monoclinic HfPtSe<sub>4</sub> in P2/m, +2% equibiaxial strain in (100) | PBEsol | computed VBM–CBM gap: 0.0 eV
rhombohedral GaScO<sub>3</sub> in R32 | GW (G₀W₀@PBE) | computed VBM–CBM gap: 5.7 eV
CoCrS<sub>2</sub>I<sub>2</sub>, 2D form, lattice fixed to that of CoCrS<sub>2</sub>Br<sub>2</sub> | PBEsol+U | computed VBM–CBM gap: 0.0 eV
TiOF2 in P4/mmm, at 6 GPa | GW (G₀W₀@LDA) (remark: doubtful: the step to a band edge, which was taken from another method's bands, may not hold here) | computed VBM–CBM gap: 4.3 eV [experiment: TiOF2 (cubic, Pm-3m) at ambient pressure: band gap = 2.97 eV (powder, UV-Vis diffuse reflectance)]
cubic MnAl<sub>4</sub> in Im-3m, lattice fixed to that of MnGa<sub>4</sub> | LDA | computed VBM–CBM gap: 0.0 eV
zinc-blende AlP in F-43m | GW (G₀W₀@PBE) | computed VBM–CBM gap: 2.4 eV [experiment: band gap = 2.45 eV (300 K, indirect)]
SrSi2 in P4132, -4.5% biaxial strain in the (111) plane, other dimensions held | PBEsol | computed VBM–CBM gap: 0.0 eV [experiment: unstrained SrSi2 (P4132): band gap = 0.04 eV (infrared optical conductivity)]
SnO in Pmn21, +1.5% shear strain between [001] and [100] | optB88-vdW | computed VBM–CBM gap: 1.4 eV [experiment: unstrained SnO (P4/nmm): band gap = 0.7 eV]
HfNbB4 in P6/mmm | r2SCAN | computed VBM–CBM gap: 0.0 eV
tetragonal Li<sub>2</sub>SrSnS<sub>4</sub> in I-42m, +1.2% uniaxial strain parallel to [100] | GW (G₀W₀@PBE) | computed VBM–CBM gap: 3.9 eV [experiment: unstrained Li2SrSnS4 (tetragonal, I-42m): band gap = 3.1 eV]
trigonal TiWCN in P3m1, -3% uniaxial strain parallel to [0001] | HSE06 | computed VBM–CBM gap: 0.0 eV
monoclinic ordered Ga<sub>0.875</sub>Al<sub>0.125</sub>P<sub>0.375</sub>As<sub>0.625</sub> in Pm, -2% equibiaxial strain in (001) | PBEsol | computed VBM–CBM gap: 1.0 eV
rhombohedral GaInO<sub>3</sub> in R3c | HSE06@PBE | computed VBM–CBM gap: 3.0 eV [experiment: GaInO3 (β-Ga2O3 type, C2/m): band gap = 3.3 eV (approximate)]
tetragonal ordered Hf<sub>0.5</sub>Zr<sub>0.5</sub>O<sub>2</sub> in P4/mmm | HSE03 | computed VBM–CBM gap: 4.7 eV
α-Ga<sub>2</sub>O<sub>3</sub> in R-3c, (0001) in-plane biaxial strain of +2%, no out-of-plane cell relaxation | HSE06@PBE | computed VBM–CBM gap: 3.9 eV [experiment: unstrained Ga2O3 (α, corundum, R-3c): band gap = 5.1 eV]
hexagonal La<sub>7</sub>Rh<sub>3</sub> in P6<sub>3</sub>mc | HSE03 | computed VBM–CBM gap: 0.0 eV [experiment: band gap = 0 eV (D10_2, a metal, no gap)]